compound; symmetry; case; method; remark; theoretical bandgap [eV]; measured
Hf4Ir2Co; R-3m; -; PBEsol; -; 0.00; -
orthorhombic arsenic monoxide; No. 36; at 4.5 GPa; HSE12s; -; 0.00; -
tetragonal Hf2AuAl; No. 139; -; vdW-DF3-opt1; -; 0.00; -
trigonal yttrium titanium tantalum oxide; No. 163; -; PBE0; -; 5.88; -
dry ice (carbon dioxide); -; -; DD-RSH-CAM; -; 12.68; -
3R graphite (carbon); -; uniaxial strain ∥ [11-20]: -0.75%; rev-vdW-DF2; -; 0.00; unstrained C (diamond, Fd-3m): band gap 5.48 eV (0 K)
tetragonal Mn4CuAl5; No. 123; -; PBEsol; -; 0.00; -
orthorhombic YScTi2V2Ir4; No. 21; -; HSE06; -; 0.00; -
Mo3WSe8; Cm; -; r²SCANh; -; 1.61; -
hexagonal ZrIrPb; No. 189; -; HSE06; -; 0.00; -
In6S7; P21/m; -; HSE06; -; 0.83; band gap 0.75 eV (intrinsic dark conductivity)
hexagonal GePBr; No. 186; at 3 GPa; rev-vdW-DF2; -; 0.00; -
orthorhombic Lu2AuCu; No. 26; -; TM; -; 0.00; -
rhombohedral LaSiO; No. 166; -; HSE06; -; 0.95; -
tetragonal Sr2Ca2P2Se; No. 139; at 1 GPa; HSE06; -; 1.28; -
orthorhombic SbAlPAs; No. 25; -; rVV10; -; 0.00; -
cubic FeIn4; No. 229; moments aligned in the same direction; r2SCAN; -; 0.00; -
Cs2NiBrCl5; I4mm; +2.4% biaxial strain in the (001) plane, other dimensions held; sX-LDA; -; 1.41; -
tetragonal Al8Sn; No. 139; -; r²SCAN+rVV10; -; 0.00; -
CS14; R-3m; at 8 GPa; GW (G0W0 from PBE); -; 3.11; -
WCu3; Immm; -; r2SCAN; -; 0.00; -
CrAu4; I4/m; spins parallel; AM05+SOC; -; 0.00; -
tetragonal zirconium titanate; No. 113; -; GW (G0W0 from r²SCAN); -; 3.86; ZrTiO4 (alloy, Pbcn): band gap 3.65 eV (diffuse reflectance at room temperature)
monoclinic Ba2PbZr3O9; No. 5; +3.6% isotropic strain within the (100) plane; ωB97X; -; 9.45; -
kesterite Ag2ZnSiS4; -; -4.5% isotropic strain within the (001) plane; r²SCANh; -; 2.82; unstrained Ag2ZnSiS4 (Pc): optical gap 3.28 eV
D023 MnPd3; No. 139; -3% isotropic strain within the (001) plane; r2SCAN; -; 0.00; -
TaNb2Cr2N5; Imm2; at 15 GPa; HISS; -; 0.00; -
Hf3VCo4; P4/mmm; +2% biaxial strain in the (001) plane, other dimensions held; HISS; -; 0.00; -
rhombohedral NaCdI3; No. 148; biaxially strained by +2% in the (0001) plane, cell otherwise fixed; RS-DDH; -; 3.71; -
tetragonal Pb2MgSeTe2; No. 139; lattice parameters set to Pb2CdSeTe2 values; HSE06; -; 1.18; -
Mo4Rh8Co3Ni; Cm; +2% biaxial strain in the (010) plane; r2SCAN; -; 0.00; -
orthorhombic Mn2PtAl3; No. 47; ↑↓↑↓ spin order; HISS; doubtful: it relaxed to a cell whose proportions differ from the given one's by over 8%; 0.00; -